Simulation summary

According to PBE, the sodium cobalt hydride NaCoH3 (#221) has a magnetic moment of 0.00 μB per atom.

At the r2SCAN level, the strontium lanthanum cobalt nitride Sr2La2CoN4 (#139) shows a formation energy of -1.05 eV per atom.

At the r2SCAN level, the rubidium sodium gold oxide RbNa2AuO2 (#58) shows a calculated band gap of 2.59 eV.

According to r2SCAN, the lutetium ruthenium oxide LuRuO4 (#18) has a formation energy of -2.18 eV per atom.

In the lab, TlTaS3 (Pnma) shows an optical gap of 0.78 eV (at an unstated temperature). At the HSE06 level, TlTaS3 (Pna21) shows a calculated band gap of 1.86 eV.

At the r2SCAN level, U10C2S3 (P-3m1) (remark: the magnetic order is undecided) shows a largest atomic moment of 0.19 μB, a magnetisation of 0.05 T, a size of the spin polarisation at Fermi level of 5 % and a lead of parallel spins over the best other order of 1 meV per magnetic atom.

At the HSE06 level, the zinc beryllium sulfide ZnBe2S3 (#115) shows a calculated band gap of 3.79 eV.

According to HSE06, Tl2Hf(BO3)2 (#166) has a calculated band gap of 4.54 eV.